DFT results

HSE12 gives C1 N3 V4 (space group P2/m) a V/N of 8 A^3/atom.
r²SCAN predicts that C4 Hf1 V1 W2 (space group I4/mmm) has a V/N of 10 A^3/atom.
vdW-DF3-opt2 predicts that Bi2 Hg3 I2 (space group P-1) has a V/N of 38 A^3/atom.
r2SCAN+rVV10 gives Pd2 Sn1 Zr1 (space group P6_3/mmc) a V/N of 18 A^3/atom.
PET-OMat-S (machine-learned potential) gives Ga1 La2 Te1 (space group P4/mmm) a V/N of 33 A^3/atom.
HSE gives Ga2 Ta1 Ti4 V1 (space group I4/mmm) (remark: doubtful) a V/N of 16 A^3/atom.
LDA predicts that Br2 Ca1 Cl1 Pb2 Sb1 (space group P4/mmm) has a V/N of 32 A^3/atom.
optB88-vdW gives C1 F2 N2 Sr2 (space group P-3m1) a V/N of 17 A^3/atom.
GGA-PBEsol predicts that WC-type NbN (space group P-6m2) (at 7.5 GPa) has a V/N of 10 A^3/atom. Measurements on NbN (P-6m2) at ambient pressure find a volume of 10.44 Å³/atom (diffraction).
SG4 gives Al3 Ti1 (space group Pmmm) a V/N of 16 A^3/atom.
GGA-PBEsol gives Na1 O2 Y1 (space group P6_3/mmc) (+2% [11-20] uniaxial strain) a V/N of 14 A^3/atom. When unstrained Na1 O2 Y1 (C2/c) is measured, the volume is 13.62 Å³/atom (diffraction).
PET-MAD-S 1.6+D3(BJ) (machine-learned potential) predicts that CsPb2F5 (space group I4/mmm) (-1.6% uniaxial strain along [100]) has a V/N of 19 A^3/atom.
r²SCAN gives Cu1 Nb1 (space group P2/m) a V/N of 15 A^3/atom.
SevenNet-0 (machine-learned potential) predicts that ordered Cd0.5Hg0.5S (space group P3m1) has a V/N of 27 A^3/atom.
GGA-PBEsol predicts that ordered In0.5Al0.5Te (space group Cc) has a V/N of 30 A^3/atom.
r2SCAN-L gives Cd1 Mg2 O6 Te1 (space group R3) a V/N of 12 A^3/atom.